Simulation summary

orthorhombic ordered RbAuSe₁.₅S₀.₅ (Amm2, #38) by GGA-PBEsol => m_e* 0.64 m₀
orthorhombic KLaSn₂O₆ (Imm2, #44) by r2SCAN+D3(BJ) (remark: without LO-TO splitting) => highest-frequency Γ mode without LO–TO splitting 769 1/cm
cubic WSe₃ (Im-3, #204), under biaxial strain of -3% in the (001) plane by GAM => volume 22.6 A^3/atom
cubic Nb₃Zn (Pm-3m, #221) by GGA-PBEsol (remark: doubtful: the cell is unstable against strain in DFT) => elastic stiffness constant C11 120.2 GPa, elastic stiffness constant C12 194.5 GPa, elastic stiffness constant C44 61.56 GPa
cubic InNiBi (F-43m, #216) by SCAN => mean density of states in a window of roughly ±0.2 eV centred on E_F 0.379 states/eV per atom, mean Fermi velocity ⟨v_F⟩ 7.717 10⁵ m/s
tetragonal Hg₂AgInSe₄ (I-42m, #121) by PET-OMAD-S (machine-learned potential) => formation enthalpy -0.28 eV atom⁻¹
orthorhombic ordered Ba₀.₅Sr₀.₅CaSi (Pmn2₁, #31) by HSE => volume 31.8 A^3/atom
cubic IrCu₇ (Fm-3m, #225) by PET-OMat-S (machine-learned potential) (remark: without LO-TO splitting) => highest-frequency Γ mode without LO–TO splitting 255 1/cm
trigonal Y₃As₂Bi (P-3m1, #164), under biaxial strain of +0.8% in the (0001) plane by r²SCAN => unit cell dimension a 4.241 Å, lattice constant c 10.42 Å, density 6.398 g/cm3, mean nearest-neighbour distance 2.967 Å, minimum first-shell coordination distance d_min of Bi 3.129 Å, first-shell Bi bond distance (max.) 3.129 Å
CrSi2-type TaGe₂, pressure: 10 GPa by LDA => volume 14.8 A^3/atom [observed: TaGe2 (P6222) at ambient pressure: volume = 15.79 Å³/atom (diffraction)]
trigonal AgAlTe₂ (P3m1, #156) by HSE03 => calculated energy band gap 0.39 eV [observed: AgAlTe2 (I-42d): band gap = 2.27 eV]
tetragonal Rh₆CuNiAl₄ (I4/mmm, #139), under biaxial strain of -0.75% in the (100) plane by r²SCAN => lowest zone-center optical phonon frequency (negative if imaginary) 90.20 1/cm
monoclinic SnBrI₃ (P2₁, #4), pressure: 3 GPa by HSE06+D3(BJ) (remark: doubtful) => volume 34.2 A^3/atom
orthorhombic SrS₃ (Aea2, #41) by WC => calculated E_g (direct) 0.941 eV
orthorhombic ordered YHf₀.₅Ti₁.₅Ir₂ (C222, #21) by GGA-PBEsol => volume 19.4 A^3/atom
LaNiBi (F-43m), +1.2% shear strain between [001] and [110] by LDA (remark: without LO-TO splitting) => highest-frequency Γ mode without LO–TO splitting 150 1/cm